First-principles data

r2SCAN run on RuSc₂Zn₄ (P4/nmm), Ru-99 Moessbauer spectrometry finished: Ru isomer shift relative to Ru metal = -0.36 mm/s, quadrupole coupling eQV_zz at the Ru site = 1.47 mm/s, ruthenium electric field gradient (Vzz) = 19.0 ×10²¹ V/m², EFG asymmetry parameter η at the Ru site = 0.00
r2SCAN run on Li₃S₃Sb (Pna2₁) finished: shortest Li–S distance = 2.43 angstrom, shortest Sb–S distance = 2.44 angstrom
r2SCAN run on La₅Mg₂Ru₃ (I2₁3) (remark: metallic, and in good metals electrons carry most of the heat) finished: shear sound velocity = 1.37 km/s, mean sound speed = 1.55 km/s, TD = 157 K, κL,min = 0.39 W m-1 K-1
r2SCAN+rVV10 run on Bi₂Br₇Cs (P1̄) finished: VBM-referenced center of mass of the occupied Br 4p partial DOS = -1.40 eV
r2SCAN+U run on Cu₂MnO₄ (I4₁/amd) (remark: elastically unstable) finished: crystallographic density Dx = 5.12 g/cc
r2SCAN run on Ni8AlB2 (C2/m) finished: absolute value of the nuclear quadrupole coupling constant of boron = 0.359 MHz, position of the highest-frequency peak in the boron NQR spectrum = 0.190 MHz
r2SCAN+rVV10 run on CoZr6Br15 (Im-3m) finished: formation enthalpy = -1.55 eV/atom
r2SCAN+rVV10 run on Br₅CePr (P2₁/m) finished: effective density of states in the valence band at 300 K = 1.4e+20 cm^-3, energy separation to the next valence band of the same spin = 0.01 eV
r2SCAN+rVV10 run on ClCuI₂ (P2₁/m) finished: CBM effective mass = 2.00 m_e
r2SCAN+U run on BiMnO₅V (P1̄) finished: elastic constant C45 = 20.8 GPa, elastic constant C46 = 0.5 GPa, elastic constant C56 = 6.0 GPa
r2SCAN+rVV10 run on Cs3MgBr6 (Cmc21) finished: shortest Mg–Br distance = 2.50 angstrom, smallest bromine–bromine separation d_min = 2.93 angstrom, shortest Cs–Br distance = 3.41 angstrom
r2SCAN run on AlCoRhZr (F4̄3m) finished: mean Bader effective charge QB of Zr = 1.59 e, mean Bader effective charge QB of Co = -0.84 e, mean Bader effective charge QB of Rh = -2.12 e, mean Bader effective charge QB of Al = 1.37 e
r2SCAN+U run on Ba₃CrO₉Sn₂ (C2/m) finished: elastic constant C44 = 102 GPa, elastic constant C55 = 103 GPa, elastic constant C66 = 107 GPa, elastic constant C15 = 8.7 GPa, elastic constant C25 = -3.1 GPa, elastic constant C35 = 2.8 GPa
r2SCAN+rVV10 run on AgCsLuTe₃ (Cmcm) finished: silver 4d density of states at the Fermi energy per eV per silver atom = 0.19, lutetium 5d density of states at the Fermi energy per eV per lutetium atom = 0.12, lutetium 4f density of states at the Fermi energy per eV per lutetium atom = 0.005, tellurium 5s density of states at the Fermi energy per eV per tellurium atom = 0.004, tellurium 5p density of states at the Fermi energy per eV per tellurium atom = 0.62
r2SCAN+rVV10 run on GaIn₂S₆Y (C2/c) finished: mean Bader effective charge QB of Y = 2.07 e, mean Bader effective charge QB of In = 1.41 e, mean Bader effective charge QB of Ga = 1.30 e, mean Bader effective charge QB of S = -1.03 e
r2SCAN+rVV10 run on Cl₈H₂NaRu (C2/m) finished: linear pressure coefficient of Eg = -196 meV/GPa, theoretical derivative of the band gap with respect to ln V = 2.31 eV, theoretical hydrostatic deformation potential of the lowest direct gap (dE/d ln V) = 1.07 eV, volume scaling exponent of the magnetic moment = 0.22, modulus of hydrostatic compression = 11.8 GPa
r2SCAN run on Cu₆PdZn₂ (C2/m) finished: palladium electric field gradient (Vzz) = -2.75 ×10²¹ V/m², EFG asymmetry parameter η at the Pd site = 0.43, absolute value of the nuclear quadrupole coupling constant of palladium = 43.9 MHz, position of the highest-frequency peak in the palladium NQR spectrum = 12.7 MHz, zinc electric field gradient (Vzz) = 1.34 ×10²¹ V/m², EFG asymmetry parameter η at the Zn site = 0.17
r2SCAN+U run on ClCuF₃Rb₂ (Aea2) finished: cell volume per atom = 20.6 A^3/atom
r2SCAN+rVV10 run on Br₃Ru (P6₃/mcm) finished: total magnetic moment per atom = 0.07 μ_B/atom
r2SCAN+U run on Cl₆Na₂TlU (R3) finished: ⟨V_Bader⟩(Na) = 9.5 Å3, ⟨V_Bader⟩(Tl) = 33.4 Å3, ⟨V_Bader⟩(U) = 22.6 Å3, ⟨V_Bader⟩(Cl) = 35.9 Å3
r2SCAN run on NiS₄Se₃Y₈ (R3̄m) finished: selenium electric field gradient (Vzz) = 3.56 ×10²¹ V/m², EFG asymmetry parameter η at the Se site = 0.65
r2SCAN run on As₂BaFe₂ (I4/mmm) finished: maximum spin moment within an atomic sphere = 2.91 μ_B [expt.: ordered moment = 0.87 μB (for Fe, in the orthorhombic phase that forms on cooling, at 5 K, by neutron diffraction, on a powder)]
r2SCAN run on Hf₂ScZn₆ (P6/mmm) finished: rigidity modulus = 74.9 GPa, Young's modulus E = 183 GPa, Poisson's ratio ν = 0.22, crystallographic density Dx = 8.80 g/cc, modulus of hydrostatic compression = 110 GPa, elastic anisotropy index Aᵁ = 0.16
r2SCAN+rVV10 shifted to the HSE06 gap run on C₁₀H₁₀F₃NO₇ (P1̄) finished: photon energy hν at the 1 per micron onset of direct absorption = 6.33 eV, theoretical absorption onset relative to the band gap = 0.01 eV, photon energy hν at the 10 per micron onset of direct absorption = 6.74 eV, α at 589 nm (direct transitions only) = 0.00 per μm, photovoltaic efficiency limit of a 0.5 μm film from direct optical transitions = 0.0 %